First-principles data

crystal & space group & system & method & remark & result & experimental value \\
\hline
GeFCl & P1 & - & HSE & - & computed largest energy gap near the Fermi level 5.082 eV; computed electronic gap between occupied and empty levels 5.082 eV & - \\
Bi2NiF8 & - & tin-on-bismuth substitution in a sheet, site fraction 1/6 & HSE & not the ground state & computed largest energy gap near the Fermi level 2.160 eV; computed electronic gap between occupied and empty levels 1.876 eV; total spin moment ms of the cell 7 Bohr magnetons; maximum atom-resolved spin moment 1.796 Bohr magnetons & - \\
beta-yttrium disilicate & #12 & rhodium-on-silicon substitution, site fraction 1/6 & B1WC & - & computed largest energy gap near the Fermi level 2.305 eV; computed electronic gap between occupied and empty levels 2.305 eV; total spin moment ms of the cell 1 Bohr magnetons; maximum atom-resolved spin moment 0.577 Bohr magnetons & - \\
MgZn2O3 & Pm & Cd substituting for Zn (site 4 of 4), 1 in 16 & HSE & - & computed largest energy gap near the Fermi level 2.980 eV; computed electronic gap between occupied and empty levels 2.980 eV & MgZn2O3 (alloy, P63mc): band gap 3.99 eV (film, optical transmission) \\
rhombohedral HfV2MgO6 & #146 & - & HSE & doubtful & computed largest energy gap near the Fermi level 2.329 eV & - \\
CsNdHgSe3 & Cmcm & - & r²SCAN & - & computed largest energy gap near the Fermi level 1.303 eV; computed electronic gap between occupied and empty levels 1.303 eV & - \\
In2GaP2Sb & Imm2 & - & HSE & - & computed largest energy gap near the Fermi level 1.036 eV; computed electronic gap between occupied and empty levels 1.036 eV & - \\
Sb2SeTe2 & P-1 & neutral Sb vacancy (next to 1 Se and 5 Te), 30-atom cell & rev-vdW-DF2 & - & computed largest energy gap near the Fermi level 0.319 eV; computed electronic gap between occupied and empty levels 0.000 eV & undoped Sb2SeTe2 (R-3m): band gap 0.34 eV (296 K, optical transmission) \\